DFT results

Mg2SO [Cmmm, orthorhombic], sheared by +5.4% between the [010] and [100] axes by PBEsol -> lowest ω_opt(Γ) (< 0 if imaginary) 55.53 cm-1, mean electronic dielectric constant ε_∞ 3.778, static refractive index n(0) averaged over directions 1.944
YRh4P3 [P4/mmm, tetragonal] by PBEsol -> electron-phonon resistivity at 300 K 24.8 μΩ cm
Ti3GaC [Pm-3m, cubic] by PBEsol (remark: without LO-TO splitting) -> maximum zone-center phonon frequency (no LO-TO splitting) 722 cm-1
SiSn [P-6m2, hexagonal] by r2SCAN -> average volume per atom 27.1 A^3/atom
Ba2Rh2Zn [R-3m, rhombohedral] by PBEsol+DMFT -> largest lasting magnetic moment of any d shell in the paramagnetic regime 0.077 Bohr magnetons, largest instantaneous d-electron local moment 1.054 Bohr magnetons, QP mass enhancement 1.093
SrRhGe3 [I4mm] by PBEsol -> single-crystal elastic constant C33 151.9 GPa, single-crystal elastic constant C44 40.62 GPa, Poisson's ratio (Voigt–Reuss–Hill average) 0.304, polycrystalline P-wave velocity 4.596 km/s, S-wave velocity of the polycrystalline material 2.439 km/s, Θ_D (elastic) 300.3 K
Mn2InSbO6 [R3, rhombohedral] by TASK (remark: not the ground state) -> largest single-site spin moment (m_max) 4.625 Bohr magnetons [expt.: Mn2InSbO6 (alloy, R3): ordered moment 3.2 μB (for Mn, 2 K, neutron powder diffraction)]
ZrPtGa [P63/mmc] by r2SCAN -> lowest ω_opt(Γ) (< 0 if imaginary) 41.36 cm-1